Computed values

Q: What does LDA+SOC give for IrRhCdGa (#216)?
A: The atomic volume is 14.4 Å³/atom.

Q: What does HISS give for BeZn₄S₅ (#119) (+2.4% isotropic strain within the (001) plane)?
A: The atomic volume is 18.8 Å³/atom.

Q: What does WC give for Ti₃TaIn₂ (#164)?
A: The atomic volume is 17.8 Å³/atom.

Task: estimate the TM result for tetragonal yttrium orthoniobate.
Answer: atomic volume 12.3 Å³/atom
In the lab, YNbO4 (C2/c) shows a volume of 12.22 Å³/atom (diffraction).

Task: estimate the r²SCANh+SOC result for Hg5Se4Te (R3m).
Answer: atomic volume 30.1 Å³/atom

Q: What does DFT-HSE06 give for chalcopyrite zinc germanium diphosphide (-1% isotropic strain within the (110) plane)?
A: The atomic volume is 19.8 Å³/atom.
Measurements on unstrained ZnGeP2 (I-42d) find a volume of 20.05 Å³/atom (diffraction).

Q: What does DFT-r2SCAN give for Rh3Zn (P63/mmc)?
A: The atomic volume is 13.7 Å³/atom.

Task: estimate the DFT-r2SCAN result for BaMgPF (#129).
Answer: atomic volume 22.2 Å³/atom

Task: estimate the DFT-PBEsol result for Pd₁₀CoNi (#139).
Answer: atomic volume 14.0 Å³/atom

Task: estimate the DFT-PBEsol result for Ga₄Al₄NAs₇ (#160).
Answer: atomic volume 21.3 Å³/atom

Task: estimate the HISS result for Pb₃SnSe₄ (#12).
Answer: atomic volume 28.6 Å³/atom

Q: What does PET-OMAD-S+D3(BJ) (machine-learned potential) give for Hf₂GeN₄ (#122) (+1.2% [001] uniaxial strain)?
A: The atomic volume is 12.3 Å³/atom.

Task: estimate the MACE-MPA-0+D3(BJ) (machine-learned potential) result for SnGe₂As₃ (#8).
Answer: atomic volume 24.8 Å³/atom

Q: What does DFT (LDA) give for Al₂PAs (#115) (pressurized to 2 GPa)?
A: The atomic volume is 20.9 Å³/atom.

Q: What does DFT-PBEsol give for ScCu₂Ga (#123)?
A: The atomic volume is 14.8 Å³/atom.
Experimentally, ScCu2Ga (Fm-3m) has a volume of 14.59 Å³/atom (diffraction).

Task: estimate the mBEEF result for SrAu₄Sb (#216).
Answer: atomic volume 21.1 Å³/atom